CsBi5Te8 (space group C2/m)
functional: HSE06 hybrid DFT
computed band gap: 1.19 eV

DyGa3 (space group R-3m), (20-25) surface
functional: r2SCAN meta-GGA
work function: 4.04 eV

Sc4V23NiGe24 (space group C2)
functional: r2SCAN meta-GGA
bulk modulus K: 139 GPa

Ba2YIrO6 (space group Fm-3m)
functional: r2SCAN meta-GGA
mean atomic volume: 14.6 Å³ per atom

Sc6Se2S3 (space group C2/m)
functional: r2SCAN meta-GGA
shear modulus: 45 GPa
modulus of elasticity: 114 GPa

MgAl6O10 (space group Cm)
functional: DD-RSH-CAM
computed band gap: 7.68 eV

Ba4Zr3O10 (space group I4/mmm)
functional: r2SCAN+rVV10
density: 6.15 g/cm3
energy above the lowest-energy combination of other phases: 0 meV/atom
energy of cohesion: 6.81 eV atom⁻¹

TaMoS4 (space group Pm)
functional: r2SCAN+D4
shear modulus: 36 GPa
modulus of elasticity: 87 GPa

β-calcium nitride
functional: HSE06 hybrid DFT
computed smallest direct gap: 1.84 eV
density: 2.72 g/cm3
energy above the lowest-energy combination of other phases: 18 meV/atom
lab value: Ca3N2 (α, anti-bixbyite, Ia-3): band gap 1.55 eV; Ca3N2 (γ, orthorhombic): density 2.73 g/cm³ (theoretical density)

Mn3CoSi (space group P213)
functional: r2SCAN meta-GGA
bulk modulus K: 131 GPa

TlCa2Cl5 (space group Cmcm)
functional: the study of doping limits (r2SCAN+rVV10, against HSE06's band edges)
n-type Fermi-level pinning position below the conduction band edge: 1.77 eV
p-type pinning level E_pin − E_VBM: 0.82 eV

Y3Ni2Ga9 (space group Immm)
functional: r2SCAN meta-GGA
shear modulus: 64 GPa
modulus of elasticity: 157 GPa

SrPt4P6 (space group C2/c)
functional: r2SCAN+rVV10
bulk modulus K: 159 GPa

PrCoSb2 (space group P4/nmm)
functional: r2SCAN meta-GGA
shear modulus: 40 GPa
modulus of elasticity: 102 GPa

MnFe3Al4 (space group I4/mmm), neutral vacant Mn site
functional: r2SCAN meta-GGA
net magnetic moment of the vacancy supercell relative to the pristine supercell: -3.43 Bohr magnetons

CuNbO3 (space group Cmcm)
functional: HSE06 hybrid DFT
mean atomic volume: 11.0 Å³ per atom
lab value: CuNbO3 (C2/m): volume 13.54 Å³/atom (diffraction)

Cu2HgGeSe2S2 (space group C2), interstitial Li
functional: the study of a defect (r2SCAN, against HSE06's band edges)
defect formation energy at mid-gap under the most favorable growth conditions: 0.63 eV
formation energy of the interstitial with the Fermi level at midgap, referenced to the pure element: -1.39 eV

TiSnS2 (space group R-3m), neutral vacant Sn site
functional: r2SCAN meta-GGA
net magnetic moment of the vacancy supercell relative to the pristine supercell: 0.00 Bohr magnetons

NaSbSe2 (space group R-3m)
functional: DD-r2SCANH with spin-orbit coupling
Eg^dir − Eg (DD-r2SCANH): 0.18 eV

Sc2Te5O13 (space group P-1)
functional: G0W0 from r2SCAN, before the exciton
computed G0W0 band gap without excitonic effects: 4.67 eV

BaCd2V2O8 (space group I41/acd)
functional: r2SCAN+U
bulk modulus K: 79 GPa

InAsS4 (space group I-4), substitutional Ti impurity at the In site
functional: r2SCAN+rVV10, against HSE06's band edges
Ti defect level depth (deepest level): 1.33 eV
donor level below the CBM: 1.60 eV
defect acceptor level above the valence band edge: 2.19 eV

Cu5Ge2 (space group Cmcm)
functional: r2SCAN meta-GGA
shear modulus: 23 GPa
modulus of elasticity: 66 GPa

HgCdTeSe (space group R3m)
functional: HSE06+D3
computed band gap: 0.48 eV